Calculated properties

When intermetallic Pd2Sn3Pb in Pn-3m, No. 224 is calculated with PET-OMat-S (machine-learned potential) (remark: without LO-TO splitting), the top zone-centre optical mode is 142 1/cm.
We ran DFT-LDA on CBrN in P4/nmm (remark: without LO-TO splitting) and found that its top zone-centre optical mode is 2206 1/cm. As measured, CBrN (Pmmn) has a highest zone-centre phonon of 2190 cm⁻¹ (polycrystal, 78 K, Raman).
We ran SevenNet-l3i5 (machine-learned potential) on Cu2ZnGeSe3Te in Cm, No. 8 (remark: without LO-TO splitting) and found that its top zone-centre optical mode is 235 1/cm.
We ran HSE06 hybrid DFT on intermetallic FeIr4Cd3 in P4/mmm, No. 123 (remark: without LO-TO splitting) and found that its top zone-centre optical mode is 233 1/cm.
When intermetallic Cu2In3Bi in Fmm2, No. 42 is calculated with r2SCAN meta-GGA (remark: without LO-TO splitting), the top zone-centre optical mode is 140 1/cm.
We ran r2SCAN meta-GGA on the barium gallium niobium oxide Ba2GaNbO6 in P4/mmm, No. 123 (-2.4% uniaxial strain along [100], other dimensions held) (remark: without LO-TO splitting) and found that its top zone-centre optical mode is 694 1/cm.
When intermetallic TiCu3 in Pm-3m, No. 221 is calculated with EAM (force field) (remark: without LO-TO splitting), the top zone-centre optical mode is 294 1/cm.
When intermetallic Pt7Ag4 in C2/m, No. 12 is calculated with SevenNet-l3i5 (machine-learned potential) (remark: without LO-TO splitting), the top zone-centre optical mode is 169 1/cm.
We ran PET-OMAD-S (machine-learned potential) on Pb5CdSeTe5 in P3m1, No. 156 (remark: without LO-TO splitting) and found that its top zone-centre optical mode is 128 1/cm.
We ran HSE06 hybrid DFT on the niobium copper phosphide Nb6CuP2 in P-62m, No. 189 (remark: without LO-TO splitting) and found that its top zone-centre optical mode is 371 1/cm.
When Ti6CO2 in P-31m, No. 162 is calculated with HSE06 hybrid DFT (remark: without LO-TO splitting), the top zone-centre optical mode is 658 1/cm.
We ran HSE06+D3 on CFN in Pmmn, No. 59 (at 1.5 GPa) (remark: without LO-TO splitting) and found that its top zone-centre optical mode is 2469 1/cm.